| crystal | space group | system | functional | remark | result | lab value |
|---|---|---|---|---|---|---|
| ZnSiN2 | P3m1 | P = 6 GPa | DFT (PBE) | - | lattice constant a 3.041 Å; lattice constant c 5.214 Å; density 4.832 g/cm³; mean distance to the nearest neighbour 1.781 Å; shortest distance from Zn to its first shell of neighbours 1.940 Å; longest distance from Zn to its first shell of neighbours 2.075 Å | - |
| Cu4MgSn | P-6m2 | P = 10 GPa | WC | - | density of states within about 0.2 eV of the Fermi level 0.152 states/eV per atom | - |
| cubic BAs | F-43m | - | GW (G₀W₀@PBE) | - | calculated smallest direct gap 4.090 eV | smallest direct gap 4.12 eV (zinc blende, 300 K, spectroscopic ellipsometry) |
| AgAuTe | Cmcm | -4.5% axial strain in the [001] direction | DFT (PBEsol) | - | lattice constant a 4.451 Å; lattice constant b 8.607 Å; lattice constant c 7.437 Å; density 10.08 g/cm³; mean distance to the nearest neighbour 2.706 Å; shortest distance from Au to its first shell of neighbours 2.714 Å | - |
| Hf3Mo3C2N4 | P3m1 | (11-20) in-plane biaxial strain of +1.5% | DFT-LDA | - | volume 11.0 Å³/atom | - |
| PdPt3Te4 | Cm | +1% biaxial strain in the (010) plane | PBE+D3(BJ) | - | lattice constant a 13.34 Å; lattice constant b 3.941 Å; lattice constant c 6.939 Å; density 11.11 g/cm³; mean distance to the nearest neighbour 2.606 Å; shortest distance from Pd to its first shell of neighbours 2.615 Å | - |
| rocksalt SnAs | - | - | DFT (PBEsol) | - | density of states within about 0.2 eV of the Fermi level 0.310 states/eV per atom; mean Fermi velocity 15.17 10⁵ m/s; shear modulus (Hill average) 36.49 GPa; Young's modulus (Hill average) 93.55 GPa; elastic constant C11 162.5 GPa; elastic constant C12 25.96 GPa | - |
| GaSb | - | fixed AlSb cell | DFT (PBE) | - | longitudinal speed of sound in a polycrystal 3.959 km/s; transverse speed of sound in a polycrystal 2.317 km/s; elastic Debye temperature 245.9 K | unstrained GaSb (F-43m): longitudinal speed of sound 4.3 km/s, transverse speed of sound 2.52 km/s, Debye temperature 265 K |
| K3Cl2Br | P-6m2 | P-6m2 order with 25% unlike pairs | DFT (PBEsol) | doubtful: it includes the strain energy of another functional's geometry | energy of formation -1.90 eV/atom | - |
| ordered InCl0.25I0.75 | P3m1 | - | MACE-MPA-0+D3(BJ) (machine-learned potential) | - | elastic constant C44 6.82 GPa; Poisson's ratio (Hill average) 0.176 | - |
| Ba3SrTe4 | Pm-3m | +2% uniaxial strain along [110], other dimensions held | DFT-LDA | - | mean electron mass 0.29 m_e | - |
| cubic ReO3 | - | +1.5% biaxial strain parallel to (110), zero out-of-plane strain | DFT (PBEsol) | - | mean distance to the nearest neighbour 1.901 Å; shortest distance from O to its first shell of neighbours 1.898 Å; longest distance from O to its first shell of neighbours 1.912 Å | - |
| LaAu3SiAl | P2/m | - | DFT (PBE) | - | density 10.93 g/cm³; mean distance to the nearest neighbour 2.782 Å; lattice constant a 5.380 Å; lattice constant b 4.449 Å; lattice constant c 5.615 Å; β of the conventional cell 117.5 ° | - |
| ordered Mg0.25Zn0.75O | Amm2 | -1.2% axial strain in the [010] direction | DFT-LDA | - | calculated smallest direct gap 1.162 eV | Mg0.25Zn0.75O (alloy, P63mc): band gap 3.83 eV (film, optical absorption) |
| γ′-Fe3NiN | - | P = 3 GPa | SCAN | - | density of states at the Fermi level 0.683 states/eV per atom; spin polarisation near the Fermi level -71.71 %; largest spin moment on one atom 2.619 μB | - |
| In4PAs3 | Pmm2 | +1.2% biaxial strain in the (001) plane | PET-MAD-S 1.6 (machine-learned potential) | - | energy relative to the unstrained cell 1.693 meV/atom; mean in-plane stress, positive in tension 0.810 GPa | - |
| Hf3SnS8 | P-3m1 | - | PBE+D3(BJ) | - | volume 21.8 Å³/atom | - |
| NbTe | P6_3/mmc | - | DFT (PBEsol) | - | density of states within about 0.4 eV of the Fermi level 0.721 states/eV per atom | - |
| Pb2CuHgO4 | P4/mmm | - | DFT (PBEsol) | - | lattice constant a 3.803 Å; lattice constant c 8.999 Å; density 9.476 g/cm³; mean distance to the nearest neighbour 2.100 Å | - |
| PbSrTi2O6 | Amm2 | - | DFT (PBE) | - | calculated smallest direct gap 2.506 eV | - |
| CeRu2Si2 | I4/mmm | - | r2SCAN meta-GGA | doubtful | density of states within about 0.2 eV of the Fermi level 1.074 states/eV per atom | - |
| Ag2CoSn | P4/nmm | +1.2% shear strain between [001] and [110] | PET-OMAD-S (machine-learned potential) | - | energy relative to the unstrained cell 0.278 meV/atom; shear stress 0.451 GPa | - |
| NbCoAl | Amm2 | +1% axial strain in the [010] direction | DFT (PBEsol) | - | volume 13.7 Å³/atom | - |
| SnPbSTe | Pmn2_1 | (010) in-plane biaxial strain of -3% | rev-vdW-DF2 | - | volume 28.3 Å³/atom | - |